DFT results

Within r2SCAN+rVV10, Hᵢ⁰ in Fe₃Sn₇ (Im3̄m) (Fe-rich case, periodic cell with 40 atoms) is found to have a defect formation energy of 0.15 eV.

BaF₁₂Mn₂Sr (R3̄m) was studied in HSE06 hybrid DFT (remark: doubtful: it includes the strain energy of another functional's geometry), where its energy of formation equals -3.12 eV per atom.

Within HSE06 hybrid DFT, Va_Ag⁰ in Ag₂Mo₅ (I4/mmm) (Ag-rich case, periodic cell with 35 atoms) (remark: doubtful: it includes the strain energy of another functional's geometry) is found to have a defect formation energy of 0.30 eV.

Within HSE06 hybrid DFT, Fe_Cu in copper aluminate spinel (1/4 substitution) is found to have a density of states within about 0.4 eV of the Fermi level of 0.089 states/eV per atom, a spin polarisation near the Fermi level of -90.93 %, a net spin moment of the cell of 7 μB and a largest spin moment on one atom of 4.008 μB.

As₃PV₁₂ (Fm3̄) was studied in r2SCAN meta-GGA, where its volume equals 12.8 Å³ per atom.

Within PET-OMAD-S (machine-learned potential), InAlAsSb (Pmn21) is found to have a volume of 28.5 Å³ per atom.

Within r2SCAN meta-GGA, Va_Bi⁰ (site 2 of 2) in Ba₈Bi₅Se (I4̄) (supercell of 28 atoms) is found to have a mean outward shift of the defect site's first shell of neighbours of 0.132 Å and a largest shift of a host atom of 0.233 Å.

Within BEEF-vdW, Ga substituting for In in Nb3In (Pm-3n) (1 in 8) (remark: doubtful: it includes the strain energy of another functional's geometry) is found to have a substitution energy of -0.89 eV.

CGaV₃ (Cmcm) was studied in SCAN, where its density of states within about 0.4 eV of the Fermi level equals 0.636 states/eV per atom.

Within SCAN+rVV10, Va_Ca⁰ in CaPb₃ (Pm3̄m) (Ca-rich case, periodic cell with 32 atoms) (remark: doubtful: it includes the strain energy of another functional's geometry) is found to have a defect formation energy of 2.41 eV.

Within DFT (PBEsol), CoFeNi₃ (R3m) is found to have an energy of formation of 0.00 eV per atom.

Rh2Pt (P-3m1) was studied in HSE06 hybrid DFT (remark: doubtful: it includes the strain energy of another functional's geometry), where its energy of formation equals 0.00 eV per atom.

Within MACE-MPA-0 (machine-learned potential), C_N⁰ (next to 6 Hf) in CHf₃N₄Zr₂ (C2/m) (30-atom cell, μ_i = μ_i(pure element)) is found to have a defect formation energy of 1.15 eV.

As measured, undoped La2CuSbS5 (Ima2) has a band gap of 2.06 eV. Within DFT (PBEsol), Ge substituting for Sb in La2CuSbS5 (Ima2) (1 in 4) (remark: doubtful: it relaxed to a cell whose proportions differ from the given one's by over 8%) is found to have a calculated widest gap near the Fermi level of 1.409 eV and a calculated gap between filled and empty levels of 0.000 eV.

Measurements on undoped GaTaO4 (P2/c) find a band gap of 4.61 eV (powder, diffuse reflectance). Ir_Ga in wolframite-type gallium tantalate (25% Ir-doped) was studied in r2SCAN+rVV10, where its calculated widest gap near the Fermi level equals 1.903 eV and its calculated gap between filled and empty levels equals 1.903 eV.

A (100)-oriented surface of CoHfSi (P4/nmm) (film 9.2 angstroms in thickness) was studied in DFT (PBEsol), where its work function equals 4.09 eV.

A neutral Se-on-Si antisite in Ba2SiSe5 (Cm) (32-atom cell) was studied in r2SCAN meta-GGA (remark: doubtful: the cell, or its vacuum, may be too small for this result), where its calculated widest gap near the Fermi level equals 0.208 eV and its calculated gap between filled and empty levels equals 0.000 eV.

Within TPSSh, As_P⁰ in AlAs₂In₂P (I4̄m2) (supercell of 30 atoms) is found to have a calculated widest gap near the Fermi level of 1.308 eV and a calculated gap between filled and empty levels of 1.308 eV.

A (001)-oriented surface of CuNiTe (P4/nmm) (film 11.5 angstroms in thickness) was studied in HSE06 hybrid DFT, where its work function equals 4.45 eV.

A (100)-oriented surface of AuCo₂Zr₂ (P4/mbm) (film 3.4 angstroms in thickness) was studied in DFT-LDA, where its net moment equals 0.21 μB per atom.

Within MACE-MPA-0 (machine-learned potential), Ca₄Ga₂In₂NP₃ (I4mm) is found to have a highest zone-centre vibration of the computed cell of 631.5 cm⁻¹ and an energy of mixing from Ca2InGaN2 and Ca2InGaP2 in the P4mm structure of 47.01 meV/atom.

Within WC, RuP (C2/m) is found to have a density of states within about 0.4 eV of the Fermi level of 0.484 states/eV per atom.

A (110)-oriented surface of chalcopyrite-ordered AsGa₂Sb (film 8.4 angstroms in thickness) was studied in HSE06 hybrid DFT, where its mean distance to the nearest neighbour equals 2.496 Å, its distance between the film's outermost nuclei equals 6.887 Å and its shortest distance between two atoms equals 2.423 Å.

S_O (site 1 of 3) in Cd₂Mn₃O₈ (C2/m) (1/16 substitution) was studied in r2SCAN meta-GGA (remark: not the ground state), where its lattice constant a equals 10.72 Å, its lattice constant b equals 5.850 Å, its lattice constant c equals 5.020 Å, its mean distance from the doped site to its 3 nearest neighbours equals 2.295 Å and its change in volume per atom equals 3.580 %.